- Ni2GaBi in Pmn21: MACE-MPA-0 (machine-learned potential) B0 87 GPa
- HgZn3S2Se2 in P3m1: PBE+D4 B0 63 GPa
- Br6K2Re in Fm-3m, #225, lattice fixed to that of K2ReCl6: PET-OMat-S (machine-learned potential) B0 32 GPa
- Cd3S2Se3TeZn3 in P31m, #157: PET-OMat-S (machine-learned potential) B0 50 GPa
- CuNi2Ti in R3m, #160: PET-OMat-S (machine-learned potential) B0 150 GPa
- γ′-Co4N: r²SCAN B0 231 GPa
- Sb2SeTe2 in R3m, #160: PET-OMAD-S+D3(BJ) (machine-learned potential) B0 51 GPa [measured: Sb2SeTe2 (R-3m): bulk modulus = 44 GPa (powder, high-pressure X-ray diffraction)]
- zincblende CSn: r²SCAN B0 136 GPa